## cubic cesium silver indium chloride
DFT-PBEsol results
lattice parameter a: 10.37 Å
density ρ: 4.172 g cm⁻³
mean nearest-neighbor separation: 2.770 Å
mean Cs–neighbor distance (12 nearest neighbors): 3.668 Å
experiment: a = 10.469 Å (213 K, diffraction)